{"compound": "tantalum vanadium oxide (TaVO5)", "space_group": "Cmcm, #63", "method": "DFT (PBEsol)", "volume per atom [Å³/atom]": 15.9, "expt.": "TaVO5 (Pnma): volume = 16.19 Å³/atom (diffraction)"}
{"compound": "barium vanadium silver oxide (Ba2V2AgO6)", "space_group": "I4/mmm, #139", "method": "PBE+U", "volume per atom [Å³/atom]": 16.6}
{"compound": "intermetallic PtPd3CuAl3", "space_group": "P4mm, #99", "system": "-1.2% biaxial strain in the (100) plane", "method": "SevenNet-0 (machine-learned potential)", "strain energy [meV per atom]": 0.636, "average in-plane stress (tensile positive) [GPa]": -0.615}
{"compound": "lithium copper oxide (LiCuO2)", "space_group": "R-3m, #166", "method": "DFT (PBE)", "remark": "not the ground state; doubtful: it includes the strain energy of another functional's geometry", "structural energy difference relative to the C2/m form [meV per atom]": 60.90}
{"compound": "intermetallic Fe2CoPd", "space_group": "P4/mmm, #123", "method": "EAM (force field)", "lowest zone-centre optic mode frequency (negative when imaginary) [1/cm]": 150.5}
{"compound": "In4TeSe2S", "space_group": "P3m1, #156", "method": "PBE+D3(BJ)", "remark": "doubtful: the gap is so narrow that the bands may be inverted", "electron effective mass [mₑ]": 0.06}
{"compound": "tungsten niobium oxide (WNbO4)", "space_group": "Cmmm, #65", "method": "DFT (PBE)", "volume per atom [Å³/atom]": 11.7}
{"compound": "lead mercury sulfide (PbHgS2)", "space_group": "R-3m, #166", "method": "r2SCAN meta-GGA", "remark": "doubtful: it includes the strain energy of another functional's geometry", "enthalpy of formation [eV/atom]": -0.34}